Relaxed structures from a DFT study of Ce on Al's site in MgAl2O4 (Fd-3m)

They can include metastable forms and reference structures, such as a clean host or a free molecule. Learned potentials proposed many of the starting structures, and made any amorphous part.

A periodic cell (Al23CeMg12O48, charge +1), relaxed in DD-RSH-CAM:
84
Lattice="-8.0847 -4.0424 4.0424 -4.0424 4.0424 8.0847 -4.0424 8.0847 -4.0424" pbc="T T T"
O -5.908 6.158 -1.929
Al -3.984 6.168 -1.91
O -9.937 3.964 -0.126
O -4.165 6.213 -0.052
O -5.972 7.948 -0.12
Al -2.023 2.022 0.006
Al -8.038 4.041 -0.046
Al -6.061 6.062 -0.001
O -3.921 1.9 0.123
O -6.151 4.176 0.118
O -7.957 5.911 0.05
Mg -7.055 9.12 0.94
Mg -7.064 1.009 1.016
Mg -11.16 5.001 0.963
O -3.925 0.103 1.907
O -2.141 1.903 1.911
O -7.958 4.117 1.853
Al -8.139 5.956 1.907
O -6.214 5.966 1.927
O -8.278 7.885 1.892
Al -2.026 0.001 2.018
O -10.165 1.96 1.959
Al -4.04 2.019 2.02
Al -6.054 4.039 2.022
Al -10.002 0.058 2.122
O -5.939 2.136 2.129
O -4.155 3.937 2.133
O -10.042 6.122 2.082
O -8.159 -0.108 2.17
O -12.249 3.964 2.187
Mg -5.057 -1.012 3.023
Mg -4.981 7.046 3.014
Mg -9.047 3.081 3.077
O -8.28 5.93 3.844
O -10.231 7.885 3.846
O -8.214 -1.928 3.91
O -4.159 2.139 3.917
O -5.939 3.918 3.928
O -9.954 -0.108 3.965
Al -8.082 -0.002 4.042
Al -6.057 2.017 4.034
Al -4.033 4.041 4.034
Al -10.217 5.956 3.985
Ce -8.082 8.082 4.042
O -6.211 0.105 4.118
Al -12.169 4.041 4.086
O -7.951 1.925 4.173
O -10.27 4.117 4.166
O -12.074 5.911 4.167
O -5.933 8.282 4.236
O -7.885 10.236 4.239
Mg -11.108 1.009 5.059
Mg -7.049 4.986 5.075
Mg -11.184 9.12 5.069
O -8.006 0.105 5.913
O -3.927 4.164 5.941
O -10.197 5.966 5.91
Al -6.163 -0.061 5.961
O -6.155 1.867 5.968
O -12.006 4.176 5.973
Al -8.089 2.017 6.066
Al -10.101 4.039 6.07
Al -12.125 6.062 6.062
O -9.995 2.136 6.184
O -8.196 3.918 6.184
O -14.052 6.158 6.215
O -5.967 6.215 6.157
O -12.244 7.948 6.152
O -7.887 8.282 6.191
Mg -9.101 -1.012 7.067
Mg -5.073 3.095 7.05
Mg -9.11 7.046 7.143
O -8.207 2.139 7.964
O -9.99 3.937 7.968
O -12.176 6.213 7.958
Al -10.104 2.02 8.084
Al -8.089 4.041 8.091
Al -14.033 6.168 8.14
O -10.217 0.103 8.199
O -12.001 1.9 8.203
O -6.183 4.164 8.197
O -10.212 1.903 9.983
Al -10.106 0.001 10.098
Al -12.118 2.022 10.101

A periodic cell (Al23CeMg12O48, net moment 1 μB), relaxed in DD-RSH-CAM:
84
Lattice="-8.0847 -4.0424 4.0424 -4.0424 4.0424 8.0847 -4.0424 8.0847 -4.0424" pbc="T T T"
Al -6.063 8.078 -2.019
O -5.906 6.156 -1.933
Al -3.959 6.169 -1.906
O -3.795 4.282 -1.807
O -9.905 3.973 -0.141
Al -8.017 4.04 -0.061
O -5.982 7.947 -0.117
Al -2.015 2.021 0.002
O -7.939 5.894 0.032
Al -6.055 6.061 -0.002
O -4.171 6.228 -0.035
O -3.915 1.896 0.123
O -6.128 4.176 0.112
Mg -11.17 4.952 0.947
Mg -7.076 1.01 1.014
Mg -7.074 9.1 0.953
O -7.936 4.106 1.826
O -8.313 7.841 1.806
O -3.924 0.102 1.909
O -2.136 1.901 1.912
Al -8.151 5.952 1.902
O -6.204 5.966 1.929
O -10.125 1.997 1.991
Al -4.034 2.018 2.019
Al -6.047 4.043 2.014
O -10.068 6.083 2.048
Al -9.994 0.083 2.123
O -5.931 2.136 2.126
O -4.144 3.935 2.129
O -8.14 -0.117 2.187
O -12.258 3.974 2.211
Mg -5.05 -1.016 3.039
Mg -4.988 7.064 3.038
Mg -9.024 3.13 3.092
O -8.315 5.832 3.801
O -10.309 7.842 3.803
O -8.209 -1.947 3.907
O -4.152 2.14 3.915
O -5.929 3.918 3.924
O -9.93 -0.117 3.976
Al -8.075 -0.003 4.041
Al -6.052 2.016 4.037
Al -4.025 4.04 4.032
Al -10.214 5.952 3.965
Ce -8.073 8.076 4.041
O -6.221 0.111 4.106
Al -12.177 4.04 4.099
O -7.943 1.942 4.174
O -10.29 4.106 4.18
O -12.084 5.894 4.177
O -7.837 10.327 4.28
Mg -11.103 1.011 5.041
Mg -11.163 9.099 5.042
Mg -7.061 4.99 5.055
O -8.01 0.111 5.896
O -3.918 4.161 5.936
O -10.187 5.966 5.912
Al -6.156 -0.086 5.961
O -6.148 1.872 5.969
O -12.004 4.176 5.989
Al -8.08 2.016 6.064
Al -10.102 4.044 6.07
Al -12.119 6.061 6.061
O -12.233 7.947 6.134
Al -14.135 8.078 6.054
O -9.99 2.136 6.185
O -8.192 3.918 6.188
O -14.049 6.156 6.211
O -5.962 6.208 6.154
Mg -9.077 -1.016 7.067
Mg -5.047 3.086 7.069
Mg -9.079 7.065 7.128
O -12.152 6.228 7.945
O -8.202 2.14 7.964
O -9.987 3.935 7.973
Al -10.098 2.018 8.083
Al -8.085 4.039 8.091
O -10.208 0.102 8.193
O -11.993 1.896 8.202
O -6.181 4.16 8.198
Al -14.023 6.169 8.158
O -13.922 4.282 8.322
O -10.205 1.901 9.981
Al -12.115 2.021 10.102

A periodic cell (Al23CeMg12O48, charge -1, net moment 2 μB), relaxed in DD-RSH-CAM with forces of up to 0.18 eV/Å left:
84
Lattice="-8.0847 -4.0424 4.0424 -4.0424 4.0424 8.0847 -4.0424 8.0847 -4.0424" pbc="T T T"
Al -6.075 8.073 -2.01
O -5.921 6.165 -1.929
Al -3.941 6.178 -1.898
O -3.783 4.336 -1.768
O -9.892 3.98 -0.155
Al -8.006 4.035 -0.084
O -6.009 7.947 -0.109
Al -2 2.014 0.011
O -7.942 5.883 0.01
Al -6.063 6.056 -0.006
O -4.192 6.236 -0.021
O -3.913 1.899 0.126
O -6.117 4.168 0.092
Mg -11.192 4.905 0.932
Mg -7.092 1.019 1.015
Mg -7.101 9.093 0.977
O -7.93 4.088 1.788
O -8.33 7.801 1.784
O -3.936 0.108 1.911
O -2.141 1.901 1.92
Al -8.192 5.935 1.878
O -6.211 5.953 1.913
O -10.095 2.024 2.03
Al -4.039 2.023 2.021
Al -6.051 4.05 2.004
O -10.127 6.078 1.996
Al -9.996 0.089 2.127
O -5.935 2.142 2.126
O -4.144 3.939 2.13
O -8.133 -0.118 2.199
O -12.279 3.979 2.232
Mg -5.059 -1.011 3.049
Mg -9.011 3.188 3.113
Mg -5.034 7.064 3.071
O -8.421 5.729 3.705
O -10.34 7.8 3.793
O -8.192 -1.944 3.932
O -4.161 2.149 3.921
O -5.945 3.938 3.923
Al -10.246 5.935 3.931
O -9.925 -0.118 3.99
Al -8.077 0.005 4.047
Al -6.067 2.036 4.041
Al -4.039 4.047 4.04
O -6.227 0.131 4.105
Al -12.208 4.034 4.118
Ce -8.066 8.022 4.056
O -7.953 1.957 4.171
O -10.337 4.088 4.194
O -12.115 5.883 4.182
O -7.794 10.356 4.328
Mg -11.108 1.019 5.032
Mg -7.092 5.102 5.03
Mg -11.146 9.093 5.022
O -8.018 0.131 5.896
O -3.914 4.149 5.947
O -10.21 5.954 5.912
Al -6.159 -0.091 5.965
O -6.171 1.886 5.953
O -12.031 4.168 6.008
Al -14.134 8.073 6.049
Al -8.082 2.036 6.056
Al -10.119 4.05 6.073
Al -12.13 6.056 6.06
O -12.232 7.948 6.115
O -9.997 2.142 6.189
O -8.2 3.938 6.179
O -14.053 6.165 6.203
O -5.909 6.186 6.215
Mg -9.074 -1.011 7.064
Mg -5.033 3.034 7.091
Mg -9.054 7.064 7.092
O -12.144 6.237 7.932
O -8.202 2.149 7.963
O -9.993 3.939 7.979
Al -10.103 2.024 8.084
Al -8.084 4.047 8.084
O -10.212 0.108 8.188
O -11.998 1.899 8.211
O -6.176 4.149 8.21
Al -14.021 6.179 8.183
O -13.89 4.338 8.342
O -10.204 1.901 9.982
Al -12.113 2.014 10.124

A periodic cell (Al23CeMg12O48, charge -3, net moment 2 μB), relaxed in DD-RSH-CAM with forces of up to 0.24 eV/Å left:
84
Lattice="-8.0847 -4.0424 4.0424 -4.0424 4.0424 8.0847 -4.0424 8.0847 -4.0424" pbc="T T T"
Al -6.084 8.087 -1.994
O -5.934 6.223 -1.914
Al -3.922 6.206 -1.892
O -3.626 4.45 -1.638
O -9.879 3.993 -0.186
Al -7.975 4.027 -0.129
O -6.053 7.963 -0.096
Al -1.988 2.028 0.011
O -6.084 4.139 0.023
O -7.94 5.871 -0.022
Al -6.067 6.04 -0.035
O -4.223 6.259 -0.009
O -3.913 1.918 0.111
Mg -11.193 4.855 0.925
Mg -7.104 1.032 0.993
Mg -7.133 9.072 1.04
O -7.892 4.062 1.723
O -6.204 5.903 1.834
O -8.372 7.767 1.759
O -3.945 0.128 1.903
O -2.14 1.917 1.92
Al -8.18 5.922 1.87
O -10.134 6.034 1.938
Al -4.04 2.035 2.001
O -10.06 2.177 2.047
Al -6.039 4.041 1.952
O -5.927 2.139 2.118
O -4.136 3.938 2.119
O -8.091 -0.105 2.224
Al -9.956 0.146 2.156
O -12.303 4.004 2.251
Mg -5.051 -1.012 3.043
Mg -8.97 3.333 3.154
Mg -5.217 7.044 3.159
O -8.501 5.555 3.639
O -10.42 7.725 3.688
O -8.161 -1.95 3.948
O -4.157 2.151 3.923
O -5.943 3.944 3.919
O -9.87 -0.109 4.026
Al -6.063 2.057 4.046
Al -4.05 4.061 4.033
Al -10.264 5.911 3.964
Al -8.051 0.014 4.054
O -6.216 0.146 4.092
Ce -8.072 7.965 4.129
O -7.94 1.989 4.172
Al -12.261 4.025 4.158
O -10.409 4.047 4.237
O -12.156 5.857 4.198
O -7.799 10.393 4.336
Mg -11.125 1.024 4.984
Mg -7.117 5.219 5.025
Mg -11.008 9.014 5.023
O -8.016 0.146 5.878
O -3.904 4.143 5.946
O -10.319 5.85 5.949
Al -6.149 -0.143 5.951
O -6.144 1.888 5.964
Al -14.121 8.064 6.039
Al -8.063 2.043 6.063
Al -10.178 4.014 6.093
O -12.13 4.112 6.052
Al -12.168 6.015 6.077
O -12.235 7.936 6.077
O -9.999 2.12 6.197
O -8.201 3.926 6.183
O -14.069 6.17 6.21
O -5.85 6.178 6.261
Mg -9.002 7.086 6.876
Mg -9.045 -1.003 7.068
Mg -5.032 3.045 7.099
O -12.147 6.249 7.92
O -8.173 2.127 7.977
O -9.994 3.913 7.994
Al -10.092 2.011 8.088
Al -8.081 4.056 8.071
O -10.215 0.105 8.18
O -11.995 1.906 8.216
O -6.174 4.159 8.217
Al -14.027 6.205 8.22
O -13.822 4.43 8.451
O -10.199 1.898 9.98
Al -12.102 2.016 10.134

A periodic cell (Al23CeMg12O48, charge -3, net moment 2 μB), relaxed in DD-RSH-CAM with forces of up to 0.22 eV/Å left:
84
Lattice="-8.0847 -4.0424 4.0424 -4.0424 4.0424 8.0847 -4.0424 8.0847 -4.0424" pbc="T T T"
Al -6.085 8.078 -1.99
O -5.923 6.2 -1.907
Al -3.899 6.233 -1.866
O -3.689 4.442 -1.707
O -9.834 4.023 -0.191
Al -7.956 4.042 -0.137
O -6.054 7.965 -0.076
Al -1.998 2.007 0
O -6.074 4.136 0.021
O -7.919 5.872 -0.022
Al -6.057 6.047 -0.023
O -4.205 6.261 -0.004
O -3.911 1.898 0.117
Mg -11.218 4.81 0.905
Mg -7.113 1.024 0.998
Mg -7.16 9.088 1.075
O -7.887 4.061 1.728
O -6.178 5.889 1.835
O -8.376 7.716 1.754
O -3.945 0.108 1.904
O -2.151 1.903 1.918
Al -8.182 5.904 1.868
Al -4.041 2.017 2.014
Al -6.034 4.035 1.954
O -10.163 6.012 1.959
O -10.022 2.121 2.1
O -5.931 2.128 2.114
O -4.135 3.922 2.123
O -8.107 -0.119 2.221
Al -9.959 0.179 2.165
O -12.314 4.023 2.289
Mg -5.053 -1.025 3.056
Mg -5.18 7.053 3.138
Mg -8.962 3.325 3.161
O -8.478 5.584 3.645
O -10.371 7.714 3.747
O -8.19 -1.964 3.934
O -4.167 2.141 3.92
O -5.953 3.937 3.903
Al -10.255 5.903 3.942
O -9.903 -0.12 4.017
Al -6.084 2.042 4.037
Al -4.057 4.044 4.046
Al -8.068 -0.003 4.056
O -6.232 0.123 4.097
Ce -8.048 8.047 4.077
O -7.972 1.961 4.152
Al -12.261 4.042 4.167
O -10.396 4.061 4.237
O -12.146 5.871 4.204
O -7.695 10.523 4.428
Mg -11.125 1.024 5.01
Mg -7.116 5.177 5.008
Mg -11.048 9.088 4.962
O -8.027 0.123 5.891
O -6.222 1.907 5.901
O -10.289 5.889 5.946
Al -6.16 -0.14 5.964
Al -8.086 2.042 6.039
O -12.102 4.136 6.05
O -3.915 4.144 5.951
Al -14.113 8.078 6.039
Al -10.17 4.034 6.09
Al -12.147 6.047 6.067
O -12.2 7.965 6.069
O -10.009 2.128 6.193
O -8.221 3.937 6.17
O -14.03 6.199 6.201
O -5.9 6.205 6.224
Mg -8.985 7.053 6.944
Mg -9.067 -1.024 7.072
Mg -5.007 2.925 7.118
O -12.127 6.261 7.918
O -8.204 2.141 7.956
O -10.001 3.922 7.989
Al -10.109 2.017 8.083
Al -8.078 4.044 8.067
O -10.22 0.108 8.179
O -12.007 1.898 8.213
O -6.173 4.145 8.208
Al -13.989 6.233 8.226
O -13.831 4.441 8.435
O -10.206 1.903 9.973
Al -12.124 2.006 10.126

A periodic cell (Al23CeMg12O48, charge -2, net moment 1 μB), relaxed in DD-RSH-CAM with forces of up to 0.11 eV/Å left:
84
Lattice="-8.0847 -4.0424 4.0424 -4.0424 4.0424 8.0847 -4.0424 8.0847 -4.0424" pbc="T T T"
Al -6.083 8.073 -2.012
O -5.925 6.173 -1.941
Al -3.92 6.204 -1.9
O -3.692 4.411 -1.714
O -9.895 3.993 -0.171
Al -7.988 4.029 -0.119
O -6.038 7.949 -0.117
Al -1.998 2.025 0.005
O -6.097 4.133 0.018
O -7.944 5.875 -0.015
Al -6.059 6.033 -0.038
O -4.205 6.249 -0.03
O -3.911 1.905 0.123
Mg -11.19 4.899 0.935
Mg -7.106 1.032 0.996
Mg -7.116 9.07 1.021
O -7.904 4.064 1.74
O -6.187 5.895 1.826
O -8.347 7.773 1.799
O -3.941 0.11 1.902
O -2.144 1.905 1.914
Al -8.173 5.915 1.866
Al -4.039 2.022 2.014
O -10.075 2.129 2.049
Al -6.039 4.033 1.959
O -10.14 6.069 1.99
O -5.928 2.132 2.121
O -4.138 3.928 2.124
O -8.102 -0.096 2.23
Al -9.953 0.177 2.171
O -12.296 3.994 2.23
Mg -5.06 -1.01 3.043
Mg -8.976 3.282 3.148
Mg -5.156 7.04 3.124
O -8.465 5.612 3.658
O -10.318 7.783 3.782
O -8.182 -1.942 3.942
O -4.155 2.141 3.927
O -5.942 3.928 3.918
O -9.894 -0.096 4.022
Al -4.049 4.053 4.036
Al -10.257 5.918 3.952
Al -8.056 0.009 4.068
O -6.215 0.134 4.116
Al -6.059 2.042 4.05
Al -12.243 4.029 4.136
Ce -8.004 7.951 4.115
O -7.941 1.973 4.183
O -10.384 4.065 4.219
O -12.137 5.877 4.18
O -7.804 10.347 4.325
Mg -11.128 1.032 5.018
Mg -7.097 5.147 5.021
Mg -11.112 9.074 5.009
O -8.008 0.135 5.91
O -3.915 4.153 5.946
O -10.295 5.896 5.935
Al -6.146 -0.119 5.98
O -6.15 1.888 5.973
O -12.106 4.134 6.025
Al -14.135 8.074 6.042
Al -8.074 2.043 6.063
Al -10.165 4.033 6.084
Al -12.161 6.034 6.064
O -12.24 7.949 6.088
O -10.003 2.134 6.194
O -8.205 3.932 6.18
O -14.062 6.177 6.199
O -5.89 6.199 6.236
Mg -8.999 7.043 6.964
Mg -9.083 -1.011 7.063
Mg -5.026 3.045 7.096
O -12.154 6.249 7.918
O -8.198 2.144 7.966
O -10 3.93 7.984
Al -10.11 2.023 8.085
Al -8.088 4.055 8.073
O -10.22 0.111 8.183
O -11.998 1.904 8.214
O -6.178 4.152 8.208
Al -14.025 6.204 8.202
O -13.836 4.41 8.433
O -10.208 1.905 9.98
Al -12.119 2.025 10.126
